Simulation summary

Q: What does r²SCAN with HSE06 band edges give for Co incorporated on the Cu sublattice in CuGa₂AsS₂ (space group I4̄m2, No. 119) (in the growth environment that most promotes this defect) (remark: further charges may be stable)?
A: The formation energy with the Fermi level at midgap is -0.10 eV.

Task: estimate the r²SCAN result for a (011)-oriented Mg₃TaRh₄ surface (space group Pmmm, No. 47) (top layer half a plane of MgRh, then MgRh and TaRh).
Answer: average surface energy of the two slab faces 1.95 J/m2 and mean surface stress (fxx + fyy)/2 (tension positive) 1.1 N/m

Task: estimate the r²SCAN with HSE06 band edges result for interstitial O in SrSnO3 (space group Imma) (remark: further charges may be stable; The perfect crystal gains by a distortion that a defect or a carrier set off in another calculation, so it is probably unstable at 0 K, and these numbers are for the undistorted form).
Answer: unpaired electron count at charge +1 1, unpaired electron count at charge 0 0.00 and unpaired electron count at charge -2 0.00

Q: What does r²SCAN+rVV10 with HSE06 band edges give for a H interstitial in PbIBr (space group Pnma, No. 62) (in the growth environment that most promotes this defect)?
A: The formation energy with the Fermi level at midgap is 1.72 eV.

Task: estimate the HSE06 result for interstitial H (Hᵢ) diffusion in bulk 2H-WS₂ (singly negative) (remark: r2SCAN's barrier changed by -0.10 eV from the smaller supercell to the larger, so it may not be converged in the cell's size).
Answer: energy barrier for migration within the (0 0 1) plane 0.50 eV

Q: What does r²SCAN give for the (100) surface of Zr4GeSi (space group P4/mcc) (ending in half a plane of Ge over Zr)?
A: The direction-averaged surface stress (tensile positive) is 2.1 N/m.

Q: What does r²SCAN give for a statistically disordered mixed crystal of Cu₂Cd₀.₂₅Mn₀.₇₅SnS₄ (space group I4̄2m, No. 121)?
A: The ΔH_mix is 0.9 meV atom⁻¹, the solid-solution interaction parameter W is 0.040 eV per shared site, the crystallographic density Dx is 4.48 g/cm3 and the excess volume relative to Vegard's law is -0.1 %.

Task: estimate the r²SCAN+rVV10 result for a (001)-oriented SrZnBi₂ surface (space group I4/mmm, No. 139) (top layer Sr, then Bi and, on the other side, top layer 2 Bi, then Sr).
Answer: average surface energy of the two slab faces 0.91 J/m2 and mean surface stress (fxx + fyy)/2 (tension positive) -1.2 N/m

Task: estimate the RPA+ on HSE06's orbitals result for interstitial Mg (Mgᵢ) diffusion in α-quartz SiO₂ (doubly positive) (remark: this method missed its lab check).
Answer: diffusion barrier along [0 0 1] 0.09 eV

Experiment gives Y2C (R-3m) a volume of 22.71 Å³/atom (diffraction).
Q: What does r²SCAN+rVV10 give for Y₂C (space group P3̄m1, No. 164)?
A: The volume is 23.2 A^3/atom.

Task: estimate the HSE06 result for a (110)-oriented Zn₄B₆O₁₂Se surface (space group I4̄3m, No. 217) (top layer half a plane of B, then 2 O, from the bulk band edges).
Answer: valence band maximum below the vacuum level 8.48 eV

Task: estimate the HSE06 on a learned potential's paths result for Ca vacancy migration in CaLa₂B₁₀O₁₉ (space group C2, No. 5) (ion charge: 2, path: the easiest).
Answer: migration energy ΔEm 3.23 eV